DFT-PBEsol gives Sr$_{2}$ZnPBi in Cmc2$_{1}$ (P = 8 GPa) a volume of 24 Å³/atom.
PET-MAD-S 1.6 (machine-learned potential) predicts that B19 MoPt (+1.5% biaxial strain parallel to (001)) has a volume of 15 Å³/atom.
DFT-PBEsol gives RuRhNiCo in Cmm2 a volume of 12 Å³/atom.
HSEsol predicts that Co$_{4}$Ga$_{3}$Al in R$\bar{3}$m has a volume of 11 Å³/atom.
SevenNet-l3i5 (machine-learned potential) predicts that CdSnZn$_{2}$Te$_{4}$ in Aem2 has a volume of 35 Å³/atom.
DFT-PBEsol gives TaNb3Fe8 in R3m (no spin) a volume of 12 Å³/atom.
DFT-HSE06 gives MgCdZn$_{4}$O$_{6}$ in P3m1 a volume of 13 Å³/atom.
DFT-PBEsol gives Ag$_{2}$CdSiSeTe$_{3}$ in Aem2 (Cm-ordered, unlike-pair fraction 42%) a volume of 29 Å³/atom.
BEEF-vdW predicts that Hg3MgSe2Te2 in R3m has a volume of 34 Å³/atom.
EAM (force field) gives ZrTi$_{2}$Mo in P4/mmm (remark: doubtful: it relaxed to a cell whose proportions differ from the given one's by over 8%) a volume of 18 Å³/atom.
DFT-r2SCAN gives Y$_{2}$TiMoCSi$_{2}$ in Cm (Cm-ordered, unlike-pair fraction 33%) a volume of 18 Å³/atom.
DFT-r2SCAN gives MoWCr10 in P-1 a volume of 12 Å³/atom.
vdW-DF-C09 predicts that C12Cl8N4S2 in C2/m (at 1 GPa) (remark: doubtful: it relaxed to a cell whose proportions differ from the given one's by over 8%) has a volume of 15 Å³/atom.
PET-OMAD-S+D3(BJ) (machine-learned potential) predicts that CO$_{2}$ in R$\bar{3}$c (P = 1 GPa) has a volume of 13 Å³/atom. In the lab, CO2 (Pa-3) at ambient pressure shows a volume of 14.82 Å³/atom (150 K, diffraction).
EAM (force field) gives eta2-AlCu in C2/m (+1.5% biaxial strain in the (001) plane) a volume of 14 Å³/atom. Experiment gives unstrained AlCu (C2/m) a volume of 14.03 Å³/atom (diffraction).
SevenNet-0 (machine-learned potential) predicts that BaSr$_{2}$Ti$_{3}$O$_{9}$ in P$\bar{3}$m1 (+0.8% [11$\bar{2}$0] uniaxial strain) has a volume of 13 Å³/atom.